First-principles data

According to HSE06, rhombohedral Ga2ZnGeO6 (R3, no. 146) has a calculated band gap of 4.15 eV.

According to HSE06, ThNCl (P4/nmm) has a calculated band gap of 3.70 eV. When it is measured, the band gap is 3.79 eV (UV-vis diffuse reflectance).

At the HSE06 level, K2NbO3(OH) (Pc) shows a calculated band gap of 3.89 eV.

According to r2SCAN+rVV10, orthorhombic CuAgLi2Te2 (Pmc2_1, no. 26) has a calculated band gap of 1.12 eV.

According to r2SCAN, trigonal CuMgScP2 (P3m1, no. 156) has a calculated band gap of 0.00 eV.

At the HSE06 level, LiCa4N2F3 (C2/m) shows a calculated band gap of 3.28 eV.

According to HSE06, InSbSe (P3m1) has a calculated band gap of 0.36 eV.

At the GW (G₀W₀@r2SCAN) level, rutile ZnF2 (P42/mnm) shows a calculated band gap of 7.96 eV. In experiments on it, the band gap is 7.0 eV.

At the r2SCAN level, hexagonal Sc4TbS5 (P6_3/mmc, no. 194) (remark: 4f levels left out) shows a calculated band gap of 0.00 eV.

At the r2SCAN+rVV10 level, rhombohedral TlRbO2 (R-3m, no. 166) shows a calculated band gap of 1.31 eV.

At the r2SCAN level, hexagonal AlNbZrC (P-6m2, no. 187) shows a calculated band gap of 0.00 eV.

According to r2SCAN+rVV10, trigonal CaB6N6Cl2 (P3, no. 143) has a calculated band gap of 3.97 eV.

At the HSE06 level, orthorhombic SnO (Cmce, no. 64) shows a calculated band gap of 2.09 eV. In experiments on SnO (P4/nmm), the band gap is 0.7 eV.

According to optB86b-vdW, α-GeSe (Pnma, no. 62) has a calculated band gap of 0.00 eV. When GeSe (Pnma) is measured, the band gap is 1.08 eV (powder, optical reflectance).

According to r2SCAN, cubic BePtCa (P2_13, no. 198) has a calculated band gap of 0.00 eV.

According to r2SCAN+rVV10, HgI2 (P63mc) has a calculated band gap of 0.71 eV. Experiment gives HgI2 (tetragonal, P42/nmc) a band gap of 2.13 eV (298 K).

According to r2SCAN, tetragonal InRbBr2F2 (P4/mmm, no. 123) has a calculated band gap of 3.07 eV.

At the vdW-DF3-opt2 level, YOBr (R-3m) shows a calculated band gap of 3.51 eV.

At the HSE06 level, Li2CoO3 (C2/m) shows a calculated band gap of 2.88 eV.

At the HSE06 level, Na3AcI6 (C2) shows a calculated band gap of 4.63 eV.

According to r2SCAN+rVV10, rhombohedral SnInTe (R-3m, no. 166) has a calculated band gap of 0.08 eV.

At the r2SCAN level, triclinic MoTeO6 (P1, no. 1) (treated as non-magnetic) shows a calculated band gap of 2.13 eV.

According to HSE06, matlockite-type BiOI has a calculated band gap of 2.33 eV. Experimentally, it has a band gap of 1.7 eV (matlockite, approximate value).

According to HSE06, scheelite-type NaTcO4 (I41/a) has a calculated band gap of 4.11 eV.